First-principles data

Ca2Sb (space group P4/nmm) by SevenNet-l3i5 (machine-learned potential) → volume 32 Å³/atom [experimental value: Ca2Sb (I4mm): volume = 30.04 Å³/atom (diffraction)]
NaSrP (space group F-43m) by TM → volume 28 Å³/atom
BaMgCO3F2 (space group P63/m) by DFT (PBEsol) → volume 12 Å³/atom
Au3Ag4 (space group Immm), +2.4% uniaxial strain along [010] by SOGGA → volume 17 Å³/atom
TlLiCd3O4 (space group Cm) by DFT (PBEsol) → volume 15 Å³/atom
Si-III, biaxial ε_∥ = -2.4%, (001) plane by SCAN → volume 18 Å³/atom [experimental value: unstrained Si (Ia-3): volume = 18.26 Å³/atom (diffraction)]
VW (space group Pm-3m) by DFT-LDA → volume 14 Å³/atom
Na2TeBr6 (space group Fm-3m) by DFT (PBEsol) → volume 32 Å³/atom
SrPbHf2O6 (space group Imm2) by r2SCAN meta-GGA → volume 14 Å³/atom
Sc2SiTe (space group R-3m), biaxial ε_∥ = +1%, (10-10) plane by DFT (PBEsol) → volume 22 Å³/atom
ZrOsSn (space group P-62m) by HSE06 hybrid DFT → volume 19 Å³/atom
GeSi2 (space group P-3m1), biaxial ε_∥ = -3%, (0001) plane by WC → volume 20 Å³/atom
Ca4Ir2InGaN2 (space group I4/mmm) by MACE-MPA-0 (machine-learned potential) → volume 20 Å³/atom
Ta3AlC2 MAX phase, under uniaxial strain of +0.5% in the [1-100] direction by PET-OMAD-S (machine-learned potential) → volume 13 Å³/atom [experimental value: unstrained Ta3AlC2 (P63/mmc): volume = 13.18 Å³/atom (293 K, diffraction)]
Pb4SSe2Te (space group R3m), biaxial ε_∥ = +3%, (11-20) plane by PET-OMat-S (machine-learned potential) → volume 32 Å³/atom
ZnTl2SnP4 (space group I-42m) by r2SCAN+rVV10 → volume 25 Å³/atom
MgCu2GeSe4 (space group I-42m), under uniaxial strain of -3% in the [001] direction by HSE06 hybrid DFT → volume 23 Å³/atom
Ti3Ir2AgGaAl2 (space group Amm2) by HSE06 hybrid DFT → volume 15 Å³/atom
BeMg3SeTeS2 (space group Cm), under uniaxial strain of +1.6% in the [010] direction by DFT (PBEsol) → volume 24 Å³/atom
HfNb3S8 (space group C2/m) by vdW-DF3-opt2 → volume 20 Å³/atom
CdInAlO4 (space group Imma) by PET-MAD-S 1.6 (machine-learned potential) → volume 12 Å³/atom
ZrRuGa (space group Imma) by PET-OMat-S (machine-learned potential) → volume 17 Å³/atom
ZrTi3Si4 (space group Cm) by PET-MAD-S 1.6 (machine-learned potential) → volume 16 Å³/atom
Zn2Mg2SeTe3 (space group R3m), under uniaxial strain of +2% in the [11-20] direction by r2SCAN meta-GGA → volume 30 Å³/atom
Ga4In2N4SbP (space group Cm) by r2SCAN meta-GGA → volume 16 Å³/atom
Ti2VC2N (space group C2/m) by PET-OMAD-S (machine-learned potential) → volume 9 Å³/atom
PdTe3Se2 (space group P2/m) by PET-OMAD-S (machine-learned potential) → volume 26 Å³/atom
W4Si3Ge5 (space group Imm2), under 5 GPa pressure by PET-OMAD-S (machine-learned potential) → volume 14 Å³/atom
AuCuHgSiS4 (space group I-4) by TM → volume 20 Å³/atom
LaIn2BiTe4 (space group P2/m), biaxial ε_∥ = +3.6%, (001) plane by r2SCAN meta-GGA → volume 37 Å³/atom
InAl2P2As (space group I-4m2) by MACE-MPA-0 (machine-learned potential) → volume 23 Å³/atom
ZrMoSe3Te (space group P3m1), biaxial ε_∥ = +0.5%, (0001) plane by DFT-LDA → volume 23 Å³/atom